Computed values

tetragonal SZr [P4/nmm, no. 129], +1.5% (110) biaxial strain by vdW-DF3-opt2 → volume per atom 18.1 A^3/atom [lab value: unstrained SZr (P4/nmm): volume = 19.88 Å³/atom (diffraction)]
tetragonal PdTa2 [I4/mcm, no. 140] by PET-OMat-S (machine-learned potential) → enthalpy of formation -0.12 eV atom⁻¹
NaAg3SnTe4 [P-43m] by DFT-r2SCAN → volume per atom 34.7 A^3/atom
triclinic C4H5N3Se [P-1, no. 2], pressurized to 1.5 GPa by r2SCAN+D3(BJ) (remark: without LO-TO splitting) → top zone-centre optical mode 3227 1/cm
monoclinic O2Si [Cc, no. 9], (001) in-plane biaxial strain of +1.5%, no out-of-plane cell relaxation by DFT-HSE06 → calculated minimum vertical band gap 7.334 eV [lab value: unstrained O2Si (P42/mnm): optical gap = 8.75 eV (single crystal, 290 K, optical absorption threshold)]
NbVI6 [P-31m], +1.5% uniaxial strain along [11-20] by r2SCAN+D3(BJ) → net magnetic moment μ 0.25 μ_B/atom
trigonal As2GaIn [P3m1, no. 156] by PET-MAD-S 1.6 (machine-learned potential) → enthalpy of formation -0.37 eV atom⁻¹
cubic Ta [Fd-3m, no. 227] by DFT-HSE06 → electronic density of states near the Fermi level (within about 0.2 eV) 0.641 states/eV per atom
rhombohedral NiO3Ti [R32, no. 155], 12% unlike-species pairs, R32 ordering by DFT-r2SCAN → max. atomic spin moment m_s 1.641 Bohr magnetons, E − E(R32 order, 88% unlike pairs) 81.82 meV/atom [lab value: NiO3Ti (trigonal, R-3): ordered moment = 2.2 μB (for Ni, 4.2 K)]
RbKS5 [Cm], on the lattice of RbKSe5 by vdW-DF-C09 → calculated minimum vertical band gap 1.103 eV
hexagonal BN [P-6m2, no. 187], uniaxially strained by +3% along [1-100] by HLE16 (remark: doubtful) → effective mass of electrons 1.40 m₀
orthorhombic Cu4Pd8Sc3Y [Immm, no. 71], uniaxially strained by -0.75% along [001] by DFT-PBEsol → electronic density of states near the Fermi level (within about 0.4 eV) 0.330 states/eV per atom, E(ε) − E(0) 0.486 meV/atom, uniaxial stress (tension positive) -1.181 GPa